Computed values

When FeNiSi<sub>2</sub>O<sub>6</sub> [#148] is calculated with DFT-PBE, the calculated band-gap energy is 0.00 eV. We ran LAK on FeSbAs [#31] (-1% (001) biaxial strain) and found that its calculated band-gap energy is 0.38 eV. We ran PBE0 on Cs<sub>2</sub>YAsSe [#187] (+1% (0001) biaxial strain) (remark: doubtful: the step to a band edge, which was taken from another method's bands, may not hold here) and found that its calculated band-gap energy is 1.17 eV. We ran HSE06@PBE on SnSi2O6 [C222] and found that its calculated band-gap energy is 5.15 eV. When LiSbS<sub>2</sub> [#123] is calculated with WC, the calculated band-gap energy is 0.00 eV. We ran B3LYP on Ba3HfSn2O9 [Cmmm] and found that its calculated band-gap energy is 4.23 eV. When 2H-WSSe (+2% (0001) biaxial strain) is calculated with GW (G0W0@LDA), the calculated band-gap energy is 1.23 eV. Experimentally, WSSe (P3m1) has an optical gap of 1.89 eV (film, 1 layer, 4 K, reflectance contrast and photoluminescence). We ran DFT-PBE on Mn<sub>6</sub>AlBSb [#174] (in the ferromagnetic phase) and found that its calculated band-gap energy is 0.00 eV. When SiSe2 [Ibam] (on the lattice of SiS2) is calculated with PBE+D3(BJ), the calculated band-gap energy is 1.06 eV. Measurements on unstrained SiSe2 (phase not stated) find a band gap of 2.4 eV. When MgCd<sub>2</sub>S<sub>3</sub> [#186] is calculated with HSE06@PBE, the calculated band-gap energy is 2.57 eV. When In<sub>5</sub>BN<sub>6</sub> [#8] is calculated with DFT-HSE06, the calculated band-gap energy is 0.73 eV. We ran DFT-PBEsol on rock-salt HfN [Fm-3m] (-2.4% biaxial strain in the (001) plane, other dimensions held) and found that its calculated band-gap energy is 0.00 eV. Measurements on unstrained HfN (Fm-3m) find a band gap of 0 eV (a metal, no gap). When Zr<sub>3</sub>Mo<sub>2</sub>AlN<sub>6</sub> [#156] (+1.5% strain applied along the [0001] axis) is calculated with DFT-PBE, the calculated band-gap energy is 0.00 eV. When monoclinic In3TeSeS [Cm] is calculated with DFT-HSE06 (remark: doubtful: the step to a band edge, which was taken from another method's bands, may not hold here), the calculated band-gap energy is 0.97 eV. We ran HSE06@PBE on CdZnS<sub>2</sub> [#115] (-1.5% strain applied along the [100] axis) and found that its calculated band-gap energy is 2.30 eV. When AlInAu<sub>2</sub>Sb<sub>4</sub> [#16] is calculated with optB88-vdW, the calculated band-gap energy is 0.00 eV. When tetragonal BaTiO<sub>3</sub> (+2% [100] uniaxial strain, lateral dimensions fixed) is calculated with DFT-HSE06, the calculated band-gap energy is 3.27 eV. When unstrained BaTiO3 (tetragonal, P4mm) is measured, the band gap is 3.3 eV. When BaCaZr2O6 [Amm2] is calculated with DFT-PBE, the calculated band-gap energy is 3.41 eV. We ran DFT-HSE06 on Na<sub>3</sub>As [#194] and found that its calculated band-gap energy is 0.76 eV. We ran PBE0@PBE on a nanosheet of WS<sub>2</sub> (uniaxial ε = +1.5% along the shortest lattice translation) and found that its calculated band-gap energy is 2.88 eV. We ran GFN1-xTB (tight binding) on Ge<sub>5</sub>Si<sub>3</sub> [#160] (+3% (0001) biaxial strain) (remark: doubtful: so small a gap may close between the k-points) and found that its calculated band-gap energy is 0.08 eV. We ran PW91 on Ta<sub>2</sub>NbC<sub>3</sub> [#164] (pressurized to 6 GPa) and found that its calculated band-gap energy is 0.00 eV. We ran DFT (LDA) on VCuBr<sub>2</sub>F [#10] and found that its calculated band-gap energy is 0.00 eV. When TaNbO<sub>5</sub> [#63] (pressurized to 4 GPa) is calculated with rSCAN, the calculated band-gap energy is 2.01 eV.